Calculated properties

monoclinic W2TiVO8 (Cm, No. 8)
functional: DFT (LDA)
remark: doubtful: it includes the strain energy of another functional's geometry
formation enthalpy: -2.61 eV atom⁻¹

cubic antiperovskite Na3OCl, -2% equibiaxial strain in (001)
functional: DFT-r2SCAN
remark: without LO-TO splitting
ω_max(Γ): 472 cm-1

Hf3Al3C5 (P63/mmc), -1% biaxial strain in the (0001) plane
functional: PET-OMAD-S (machine-learned potential)
atomic volume: 11.6 Å3/atom

orthorhombic CuBiH4 (Cmmm, No. 65), at p = 2 GPa
functional: PBE+D3(BJ)
atomic volume: 10.6 Å3/atom

wurtzite InN (P63mc, No. 186), uniaxial strain ε = +0.75% along [1-100]
functional: DFT-r2SCAN
remark: without LO-TO splitting
ω_max(Γ): 569 cm-1
expt.: InN (F-43m): highest zone-centre phonon 457 cm⁻¹ (film, Raman scattering)

Ba2SrTi3O9 (Amm2)
functional: DFT-r2SCAN
remark: doubtful
mh* (harmonic average over directions): 1.403 m0

orthorhombic SnCaHf2O6 (Amm2, No. 38)
functional: DFT-PBE
remark: without LO-TO splitting
ω_max(Γ): 759 cm-1

orthorhombic ZnIn2Se4 (Aem2, No. 39)
functional: SCAN
remark: doubtful: it includes the strain energy of another functional's geometry
formation enthalpy: -0.68 eV atom⁻¹